Computed values

With DFT-PBEsol, we obtain for Al$_{3}$Ta (P6$_{3}$/mmc, #194) a computed E$_{gap}$ of 0.00 eV. Experimentally, Al3Ta (I4/mmm) has a band gap of 0 eV (metallic, no gap).
With DFT-r2SCAN, we obtain for ordered Zn$_{2}$AsI$_{0.5}$Br$_{0.5}$ (I$\bar{4}$, #82) ((100) biaxial strain, ε = +1.6%) a lowest Γ-point phonon frequency excluding acoustic modes (imaginary reported as negative) of 25.67 1/cm, an orientationally averaged electronic relative permittivity ε$_{r}$,∞ of 6.651 and a long-wavelength index of refraction (isotropic average) of 2.579.
With DFT-HSE06, we obtain for Rb3ClI2 (P-3m1) a computed direct gap E$_{g}$,dir of 4.777 eV.
With evGW@r²SCAN, we obtain for BaSiP2O8 (C2/m) (at 1.5 GPa) a computed direct gap E$_{g}$,dir of 8.993 eV.
Calculations on YNi2Ge (P63/mmc) with DFT-PBEsol yield a formation enthalpy of -0.64 eV/atom.
With DFT-r2SCAN, we obtain for CrFe2Pd2 (I4/mmm) (remark: doubtful) a density of states within about 0.2 eV of the Fermi energy of 0.626 states/eV per atom, an electron spin polarization in an energy window around E$_{F}$ of -39.10 % and a maximum atom-resolved spin moment of 3.232 μB.
With rVV10, we obtain for ordered NI$_{0.75}$Br$_{0.25}$Cl (P$\bar{1}$, #2) a formation enthalpy of -0.31 eV/atom.
With DFT-HSE06, we obtain for AlAu$_{2}$Cd (P4/mmm, #123) a density of states within about 0.2 eV of the Fermi energy of 0.205 states/eV per atom and an avg. Fermi velocity v$_{F}$ of 12.30 10⁵ m/s.
With DFT-PBEsol, we obtain for Hf$_{3}$ScZr (Cm, #8) a density of states within about 0.4 eV of the Fermi energy of 1.387 states/eV per atom, a modulus of rigidity (Hill average) of 41.14 GPa, a Young's modulus (Voigt–Reuss–Hill average) of 107.6 GPa, a highest zone-center phonon frequency of the computed cell of 201.2 1/cm, a ΔE$_{mix}$ vs. I4/m ScZr$_{4}$ and I4/m ScHf$_{4}$ of -0.172 meV atom⁻¹ and a Poisson's ratio from the Hill-averaged bulk and shear moduli of 0.308.
With DFT-HSE06, we obtain for CsF$_{3}$O$_{3}$Rb$_{2}$W (R3, #146) a computed E$_{gap}$ of 6.14 eV.
With DFT-PBEsol, we obtain for ordered PbSnSe$_{0.5}$S$_{0.5}$Te (Pm, #6) a mean atomic volume of 29.0 Å³ per atom.
With r²SCAN+rVV10, we obtain for GePbSe$_{2}$Sn$_{2}$Te$_{2}$ (Pm, #6) ((001) biaxial strain, ε = +0.8%) a mean atomic volume of 29.6 Å³ per atom.
Calculations on Al5P2As3 (I-4m2) with DFT-r2SCAN (remark: without LO-TO splitting) yield a highest optical phonon frequency at Γ of 451 1/cm.
Calculations on Mg2NiO3 (Immm) (-1% uniaxial strain along [100]) with DFT-HSE06 yield a highest zone-center phonon frequency of the computed cell of 584.3 1/cm, a maximum atom-resolved spin moment of 1.716 μB, an E$_{strained}$ − E$_{unstrained}$ of 0.920 meV atom⁻¹ and a stress along the uniaxial loading direction (positive for tension) of -3.233 GPa.
With AM05, we obtain for V$_{3}$Zn (Pm$\bar{3}$n, #223) (remark: doubtful: it includes the strain energy of another functional's geometry) a formation enthalpy of 0.03 eV/atom.
With AM05, we obtain for AsGaOSi (P4/nmm, #129) (lattice parameters set to CrAsSiO values) a computed E$_{gap}$ of 0.00 eV.
Calculations on ordered In$_{0.2}$Ga$_{0.8}$As$_{0.2}$Sb$_{0.8}$ (R3m, #160) with DFT-PBEsol (remark: without LO-TO splitting) yield a highest optical phonon frequency at Γ of 242 1/cm.
Calculations on Ca$_{2}$CdNSb (P4/mmm, #123) with DFT-PBEsol yield a formation enthalpy of -0.76 eV/atom.
With optB88-vdW, we obtain for AgIn$_{2}$Pt (P4/mmm, #123) a mean atomic volume of 19.6 Å³ per atom.
With PET-OMAD-S (machine-learned potential), we obtain for AgAlCu$_{4}$ (F$\bar{4}$3m, #216) an incompressibility of 132 GPa.
With DFT (LDA), we obtain for Au$_{10}$CrMo (C2/m, #12) (remark: doubtful) a net magnetic moment μ of 0.28 μB/atom.
With DFT-r2SCAN, we obtain for Al$_{6}$CuLa$_{2}$Zn (P4mm, #99) a mean atomic volume of 19.9 Å³ per atom.
Calculations on rock-salt ZnO (Fm-3m) (-1.5% uniaxial strain along [111], other dimensions held) with PBEsol+D4 yield an E$_{strained}$ − E$_{unstrained}$ of 2.105 meV atom⁻¹ and a stress along the uniaxial loading direction (positive for tension) of -4.726 GPa.
With DFT (LDA), we obtain for wurtzite TeZn a mean atomic volume of 26.7 Å³ per atom. Experimentally, it has a volume of 27.59 Å³/atom (diffraction).
With PET-MAD-S 1.6 (machine-learned potential), we obtain for AuBeLiZr (F$\bar{4}$3m, #216) an incompressibility of 114 GPa.
Calculations on CdFe$_{9}$Zn$_{2}$ (Cmmm, #65) with DFT-PBEsol (remark: doubtful) yield a Cd–neighbour distance averaged over the 12 closest atoms of 2.644 angstrom.
Calculations on Zn6S4SeTe (P3m1) with Stillinger-Weber (force field) yield a mean atomic volume of 22.0 Å³ per atom.
With SCAN, we obtain for HfPtS$_{4}$ (P$\bar{3}$m1, #164) a computed direct gap E$_{g}$,dir of 1.654 eV.
Calculations on ordered ZrS$_{1.5}$Te$_{0.5}$ (P3m1, #156) with DFT-HSE06 (remark: doubtful: it includes the strain energy of another functional's geometry) yield a formation enthalpy of -1.56 eV/atom.
Calculations on Ag$_{2}$MgNi$_{3}$ (P$\bar{3}$m1, #164) (lattice parameters set to MgPd$_{3}$Ag$_{2}$ values) with DFT-r2SCAN (remark: without LO-TO splitting) yield a highest optical phonon frequency at Γ of 217 1/cm.
Calculations on AuRh (P$\bar{6}$m2, #187) (lattice parameters set to IrRh values) with DFT-HSE06 (remark: without LO-TO splitting) yield a highest optical phonon frequency at Γ of 243 1/cm.
Calculations on Ge$_{2}$MgRu$_{2}$ (I4/mmm, #139) with MACE-MPA-0 (machine-learned potential) yield a formation enthalpy of -0.22 eV/atom.